Simulation summary

Task: estimate the r2SCAN result for InGa₂AlAs₄ (Cm).
Answer: volume 24.2 Å³/atom

Task: estimate the r2SCAN result for a neutral Ta-on-Nb antisite (site 2 of 2) in TiNb2TaC4 (P2/m) (32-atom cell).
Answer: mean outward NN displacement Δr around the defect -0.017 Å and largest displacement magnitude among host-lattice atoms 0.017 Å

When bulk ZrO2 (monoclinic, P21/c) is measured, the smallest direct gap is 5.3 eV (electron energy loss spectroscopy).
Task: estimate the HSE06 result for the (100) surface of ZrO2 (Pca21) (10.6 Å film) (remark: doubtful: the cells may differ in a second way, such as a distortion that only some of them made, so their differences needn't come from the stated change).
Answer: calculated min. direct gap 5.263 eV

As measured, HfAl3 (I4/mmm) has a = 3.988, c = 17.14 Å (powder X-ray diffraction).
Task: estimate the r2SCAN result for D023 HfAl3 (I4/mmm).
Answer: unit cell dimension a 3.976 Å and c-axis lattice parameter 17.06 Å

Q: What does GFN1-xTB (tight binding) give for a neutral carbon-site vacancy in Ge₇C (P3m1) (supercell of 32 atoms)?
A: The D(E) averaged from about 0.4 eV below to about 0.4 eV above EF is 0.222 states/eV per atom.

Q: What does PET-OMat-S (machine-learned potential) give for neutral thallium on the nickel site in Ni₂TlS₂ (I4/mmm) (vs. pure elements, 25 atoms/cell)?
A: The formation enthalpy is 2.05 eV.

Q: What does r2SCAN+SOC give for a fluorine-on-nitrogen substitution (next to 6 Nb) in TaNbN₂ (P-6m2) (6.25% F-doped)?
A: The D(E) averaged from about 0.4 eV below to about 0.4 eV above EF is 0.195 states/eV per atom.

Task: estimate the PBE result for the CoNiSi₄(110) surface (I4₁/amd) (film 5.7 angstroms in thickness).
Answer: average nearest-neighbor distance 2.316 Å, distance between the top and bottom atomic planes of the slab 3.892 Å and minimum nearest-neighbour distance 2.288 Å